Calculated properties

A sheet of Bi5SbTe9 (space group Cm) (layer count 1) was studied in PBE0@PBE, where its theoretical band-gap energy equals 1.90 eV.

Within HSE06, Si3Sn (11-20) (space group P3m1) (hydrogen-terminated film, 8.0 Å thick) is found to have a theoretical band-gap energy of 2.21 eV.

Within PBE0@PBE, PtSe8Sn3 (space group C2/m) is found to have a theoretical band-gap energy of 1.54 eV.

Al4NSb3 (space group P-43m) was studied in HSE06, where its theoretical band-gap energy equals 0.00 eV.

Within HSEsol, a sheet of BiSbSe3 (space group R3m) (thickness of 2 layers) is found to have a theoretical band-gap energy of 0.64 eV.

CdN2Zr (space group R-3m) was studied in PBEsol, where its theoretical band-gap energy equals 1.68 eV.

Within PBE, the (010) surface of Ta2O5 (space group Pmmn) (6.5 Å film) is found to have a theoretical band-gap energy of 1.78 eV. In the lab, bulk Ta2O5 (orthorhombic) shows a band gap of 4.1 eV.

Within r2SCAN+D3(BJ), As2S3 (arsenic trisulfide) (space group P-1) is found to have a theoretical band-gap energy of 1.79 eV. In the lab, As2S3 (monoclinic, P21/c) shows a band gap of 2.5 eV.

Within HSE06@PBE, beta-gallium selenide is found to have a theoretical band-gap energy of 1.60 eV. Measurements on it find a band gap of 1.94 eV (photoconductivity onset).

GeO4Si (110) (space group C222_1) (slab thickness = 10.2 Å) was studied in PBE+D3(BJ), where its theoretical band-gap energy equals 3.96 eV.

InAlGaN3 (space group Cm) was studied in HSE06@PBE, where its theoretical band-gap energy equals 2.42 eV.

Within LDA, the (11-20) surface of Ti2Sn (space group P63/mmc) (4.7 Å film) is found to have a theoretical band-gap energy of 0.00 eV.

Within PBE, a (11-20) film of GaInN2 (~8 Å thick, indexed on the ordered crystal's axes, outermost In replaced by Y) is found to have a theoretical band-gap energy of 1.26 eV.

Within r2SCAN, a sheet of Se5Te3Ti2Zr2 is found to have a theoretical band-gap energy of 0.00 eV.

Within PBE, HfTi3O8 (space group Immm) is found to have a theoretical band-gap energy of 2.01 eV.

Within r2SCAN+D4, a sheet of Bi3S2SbSe3Te (space group Cm) (thickness of 2 layers) is found to have a theoretical band-gap energy of 0.52 eV.